formula	space group	system	method	remark	result	expt.
Sb2S2BrI	-	sheet	HSEsol	-	electron affinity 3.76 eV	-
GeP3	#166	Ge_P (q = 0) defect, 32-atom supercell	PBEsol	-	mean outward shift of the defect site's first shell of neighbours 0.061 Å; largest shift of a host atom 0.078 Å	-
GaAlAs2	P3m1	Mg substituting for Al (site 2 of 2), 1 in 8	PBE	-	calculated widest gap near the Fermi level 0.859 eV; calculated gap between filled and empty levels 0.000 eV	-
antifluorite Na2Se	-	(110)-oriented surface, 9.7 Å thick film	MS2	doubtful: it includes the strain energy of another functional's geometry	surface energy 0.37 J/m2	-
PdNi2	#164	(10-10)-oriented surface, 11.4 Å thick film	r2SCAN	-	work function 4.71 eV	-
Fe3Co2Ni	#65	(010)-oriented surface, 5.8 Å thick film	r2SCAN+rVV10	-	density of states within about 0.2 eV of the Fermi level 0.800 states/eV per atom; spin polarisation near the Fermi level -71.22 %; largest spin moment on one atom 3.141 μB	-
MnPSe3	#148	2D sheet, 1-layer slab	r2SCAN+rVV10	not the ground state	ionization energy 5.09 eV	-
Cd2Hg2ZnS5	#44	(100)-oriented surface, 4.1 Å thick film	rSCAN	-	electron affinity 3.97 eV	-
CaZn2Sb2	#164	(10-11)-oriented surface, 13.8 Å thick film	PBE	-	calculated smallest direct gap 0.472 eV	bulk CaZn2Sb2 (P-3m1): band gap = 0.26 eV (polycrystal, thermal gap from the Seebeck maximum)
Ti3N2	#167	(0001)-oriented surface, 7.2 Å thick film	PBEsol	-	surface energy 3.18 J/m2	-
Ge3Si2	#8	-	rSCAN	-	calculated widest gap near the Fermi level 0.623 eV; calculated gap between filled and empty levels 0.623 eV	Si0.4Ge0.6 (alloy, amorphous): optical gap = 1.41 eV (film, hydrogenated alloy)
SiC	#51	(100)-oriented surface, 4.5 Å thick film	PBEsol	-	calculated band gap 0.00 eV	bulk SiC (2H, P63mc): band gap = 3.33 eV
PbCa2F6	P-3m1	(10-10) surface, 13.7 Å film	PET-MAD-S 1.6+D3(BJ) (machine-learned potential)	-	surface energy 0.83 J/m2	-
NbSe2	#194	2D sheet, 1-layer slab	PBE+D3(BJ)	-	cleavage energy 0.55 J/m2	-
rhombohedral BiFeO3	#161	Vac_O (q = 0) defect, 40-atom supercell	r2SCAN+rVV10	-	net spin moment of the cell 0.000 μB; largest spin moment on one atom 3.744 μB	-
ZrRuO4	#65	-	r2SCAN	-	largest spin moment on one atom 1.149 μB	-
thenardite (Na2SO4)	-	(010)-oriented surface, 11.9 Å thick film	HSE06@PBE	-	ionization energy 7.85 eV	-
Mo	#229	(111)-oriented surface, 6.3 Å thick film	PBE	-	density of states within about 0.2 eV of the Fermi level 1.096 states/eV per atom	-
HfTiGa4	#119	Vac_Ti (q = 0) defect, 24-atom supercell	PBEsol	-	density of states within about 0.4 eV of the Fermi level 0.370 states/eV per atom	-
SrNi2Ge2	I4/mmm	-	SevenNet-l3i5 (machine-learned potential)	-	energy of formation -0.53 eV/atom	-
Li4Cl3Br	#65	Te_Cl defect (site 2 of 2), sublattice concentration 1/12	HSE06@PBE	-	calculated widest gap near the Fermi level 3.749 eV; calculated gap between filled and empty levels 1.180 eV; net spin moment of the cell 1 μB; largest spin moment on one atom 0.320 μB	-
PdPt	#129	(100)-oriented surface, 6.9 Å thick film	LDA	-	work function 5.26 eV	-
PtSnSe	P213	(001) surface, 12.7 Å film	PBE	-	calculated band gap 0.42 eV	-
BN	#187	2D sheet, thickness of 2 layers	rev-vdW-DF2	-	hole mass (harmonic mean over directions) 1.316 m_e	-